Computed values

Within DFT-PBE, PrZn [Cmcm] is found to have a V/N of 26.0 Å^3/atom. As measured, PrZn (Pm-3m) has a volume of 25.16 Å³/atom (diffraction).
Within r²SCAN+U, Mn3OF5 [C2/m] is found to have a relative volume change on filling with lithium of 3.2 %, an average Li insertion potential vs. Li metal of 2.53 V, a mean binding energy of lithium in the interstices of 2.53 eV atom⁻¹, a number of Li atoms inserted per formula unit of 0.5 and an energy above competing phases after full Li insertion of 78 meV atom⁻¹.
Within DFT (r2SCAN), YZrS<sub>2</sub> [No. 123] is found to have a magnetic moment per atom of 0.00 μ_B/atom.
LaRh<sub>2</sub>Zn<sub>2</sub> [No. 129] was studied in DFT (r2SCAN), where its V/N equals 18.6 Å^3/atom.
Within DFT (r2SCAN), PaAl<sub>3</sub> [No. 194] is found to have a modulus of rigidity of 54 GPa and an E-modulus of 137 GPa.
Fe<sub>2</sub>CoGe [No. 216] was studied in DFT-PBE, where its E<sub>form</sub> equals -0.15 eV atom⁻¹.
Within DFT (r2SCAN), BaSO4 [Pnma] is found to have an E<sub>form</sub> of -2.45 eV atom⁻¹. As measured, it has a formation enthalpy of -1473.2 kJ/mol (298 K).
Within DFT (r2SCAN), CaMgRhH<sub>6</sub> [No. 216] is found to have a magnetic moment per atom of 0.00 μ_B/atom.
Li<sub>2</sub>MnF<sub>4</sub> [No. 31] was studied in DFT-PBE, where its E<sub>form</sub> equals -2.62 eV atom⁻¹.
Within DFT (r2SCAN), LiOH [P4/nmm] is found to have a V/N of 8.8 Å^3/atom. Measurements on it find a volume of 9.08 Å³/atom (diffraction).
beta-molybdenum diboride [No. 166] was studied in DFT-PBEsol, where its E<sub>form</sub> equals -0.49 eV atom⁻¹. Experiment gives MoB2 (phase not stated) a formation enthalpy of -23 kcal/mol, or -0.332 eV/atom (298 K).
TiNi3-type ThPd<sub>3</sub> was studied in DFT (r2SCAN), where its magnetic moment per atom equals 0.00 μ_B/atom.
Within DFT (r2SCAN), BaNiSi<sub>3</sub> [No. 107] is found to have a modulus of rigidity of 54 GPa and an E-modulus of 131 GPa.
Within DFT (r2SCAN), Li<sub>2</sub>FeN<sub>2</sub> [No. 72] is found to have an E<sub>form</sub> of -0.43 eV atom⁻¹.
CsHfF<sub>5</sub> [No. 38] was studied in PBE0, where its calculated E<sub>g</sub> equals 9.47 eV.
romarchite (stannous oxide) was studied in rev-vdW-DF2, where its density equals 6.22 g/cm^3 and its E<sub>hull</sub> (compound itself excluded from the hull) equals -32 meV atom⁻¹. Experiment gives it a density of 6.446 g/cm³ (tetragonal, 273 K).